Computed values

formula & space group & system & experimental value & method & remark & result \\
\hline
K$_2$TeCl$_4$I$_2$ & No. 139 & at 4.5 GPa & - & PBEsol & - & V/N 27.6 Å³ per atom \\
InAl3Ga2N6 & Cm & -1.5% biaxial strain in the (001) plane & - & r²SCAN & - & low-frequency dielectric constant 9.2 \\
PdIn & Pm-3m & - & - & PET-MAD-S 1.6 (machine-learned potential) & without LO-TO splitting & top zone-centre optical mode 133 cm-1 \\
Pb$_2$SeTe & No. 166 & - & PbSe0.5Te0.5 (alloy, Fm-3m): band gap = 0.3 eV (300 K, optical gap) & HSEsol & - & calculated band gap 0.80 eV \\
ZnCdMg$_2$O$_4$ & No. 115 & at 4 GPa & - & r²SCAN & - & volumetric change -2.911 % \\
ScCsO$_2$ & No. 129 & - & - & r²SCAN & - & crystallographic density D$_x$ 4.485 g cm⁻³; mean distance to the closest neighbouring atom 2.216 Å; unit-cell edge length a 4.066 Å; unit-cell parameter c 9.398 Å; mean Cs-site bond distance (CN = 5) 3.069 Å \\
K2HgSnSe4 & I-42m & +3% biaxial strain in the (001) plane & - & PET-MAD-S 1.6 (machine-learned potential) & - & energy difference ΔE with respect to the unstrained lattice 6.962 meV/atom; average in-plane normal stress (+ tensile, − compressive) 1.229 GPa \\
B4AsSb3 & R3m & - & - & MACE-MPA-0 (machine-learned potential) & - & formation energy 0.32 eV atom⁻¹ \\
ScYO$_3$ & No. 194 & - & - & WC & doubtful: it includes the strain energy of another functional's geometry & formation energy -3.61 eV atom⁻¹ \\
gamma-Ca$_2$SiO$_4$ & - & - & - & evGW0@PBEsol & - & calculated band gap 6.80 eV \\
GaAuTi & No. 216 & -1.2% biaxial strain in the (001) plane & - & MACE-MPA-0 (machine-learned potential) & - & V/N 18.9 Å³ per atom \\
AuBGeO$_4$ & No. 82 & - & - & r²SCAN & - & formation energy -1.47 eV atom⁻¹ \\
Ga$_5$AlCo$_4$Rh$_2$ & No. 139 & - & - & PBEsol+DMFT & - & largest long-lived d-shell local moment in the paramagnetic state 0.245 μB; max. d-shell μ$_{inst}$ 1.367 μB; quasiparticle mass enhancement 1/Z 1.511 \\
VNa$_3$S$_2$Se$_2$ & No. 35 & - & - & r²SCAN+D3(BJ)-ATM & - & highest Γ-point phonon frequency of the simulation cell 487.1 cm-1 \\
Rh5Zn & P4/mmm & - & - & mBEEF & - & formation energy -0.09 eV atom⁻¹ \\
Nb$_2$TiN & No. 129 & - & - & HSE12s & - & lowest q = 0 optical phonon frequency ν$_{opt}$ (minus sign if imaginary) 76.93 cm-1 \\